Calculated properties

GGA-PBEsol predicts that RbHS (P21/m) (on the lattice of CsHS) has a static dielectric constant of 10.3.
r²SCAN gives monoclinic ordered LiZnAs<sub>0.5</sub>P<sub>0.5</sub> (#8) (ε_[100] = -1.2%, uniaxial) a static dielectric constant of 19.7.
r²SCAN predicts that orthorhombic ScVO<sub>4</sub> (scandium vanadate) (#63) has a static dielectric constant of 13.4.
r²SCAN predicts that orthorhombic LaLuO<sub>3</sub> (lanthanum lutetium oxide) (#62) (+2% strain along [100], no Poisson relaxation) has a static dielectric constant of 34.8. Experimentally, unstrained LaLuO3 (perovskite, Pnma) has a static permittivity of 22 (single crystal).
GGA-PBEsol gives Li2ClBr (P-4m2) (at 0.5 GPa) a static dielectric constant of 4.6.
r²SCAN gives tetragonal barium tungstate (at a pressure of 6 GPa) a static dielectric constant of 8.6. Experimentally, BaWO4 (I41/a) at ambient pressure has a static permittivity of 8.4 (powder, microwave permittivity measurement).
r2SCAN+D3(BJ) gives AgZn2AlSe4 (I-42m) a static dielectric constant of 9.0.
GGA-PBEsol predicts that monoclinic ordered Rb<sub>0.5</sub>K<sub>0.5</sub>O (#15) has a static dielectric constant of 6.7.
GGA-PBEsol gives orthorhombic Be<sub>2</sub>SiCN<sub>4</sub> (#24) a static dielectric constant of 8.5.
GGA-PBEsol gives K2NiF4-type barium orthostannate (ε_[110] = -1%, uniaxial) a static dielectric constant of 19.5.
r²SCAN gives Ca2Hf3O8 (C2/m) (+2.25% shear strain between [100] and [010]) a static dielectric constant of 14.6.
r2SCAN+D4 gives Ca2MgO3 (Immm) (at 4.5 GPa) a static dielectric constant of 25.3.
r²SCAN predicts that orthorhombic SnTi<sub>2</sub>PbO<sub>6</sub> (#38) (+1.2% (001) biaxial strain) has a static dielectric constant of 38.2.
r²SCAN predicts that SrCaNI (P-3m1) has a static dielectric constant of 14.2.
r²SCAN predicts that orthorhombic Sn<sub>2</sub>PbBaF<sub>8</sub> (#44) has a static dielectric constant of 16.4.
r²SCAN predicts that hexagonal Ca<sub>3</sub>BAsO<sub>3</sub> (#194) has a static dielectric constant of 12.9.